First-principles data

Compound, Space group, Functional, Remark, Result, lab value
Rb2Sr2W3O12, C2, DFT-r2SCAN, -, static εr 6.6, -
LiSrGaN2, P2_1/c, r²SCAN+rVV10, -, cell volume per atom 12.9 Å^3/atom, LiSrGaN2 (C2/m): volume 13.00 Å³/atom (diffraction)
Sr7Ti9P4O16, I4mm, DFT-r2SCAN, -, net spin moment 0.00 Bohr magnetons per atom, -
Li3Au(OH)2, Pmmn, r²SCAN+D4, or more, hole effective mass in the heaviest direction 50 m0, -
ErMgGa3, Imma, "PBEsol, quasi-harmonic to first order", -, "PBEsol coefficient of linear thermal expansion (CLTE) at 300 K, averaged over the three axes 18.5 10⁻⁶/K; GGA-PBEsol mean Grüneisen coefficient at 300 K 1.83; (∂P/∂T)_V at 300 K from PBEsol 3.92 MPa/K", -
Tc5ZnGa3Si6, P1, DFT-r2SCAN, -, cell volume per atom 13.3 Å^3/atom, -
LiIr2Ga, Fm-3m, DFT-PBEsol, -, net spin moment 0.00 Bohr magnetons per atom, -
Li4PdBi5, P4/mmm, r²SCAN+rVV10, -, cell volume per atom 23.0 Å^3/atom, -
K2AuAs, Cmcm, DFT-r2SCAN, -, optical permittivity ε_opt 6.39; lowest optical phonon frequency at Γ 43 cm^-1; frequency of the highest optical mode at the Γ point (LO–TO splitting included) 225 cm^-1, -
Li2Nb3Si4, Amm2, DFT-r2SCAN, -, formation energy from the elements -0.36 eV atom⁻¹, -
LiPb2InSe4, C2/m, DFT-HSE06, -, computed lowest direct bandgap 1.33 eV, -
CaThN2, R-3m, DFT-HSE06, -, computed energy gap 2.24 eV, -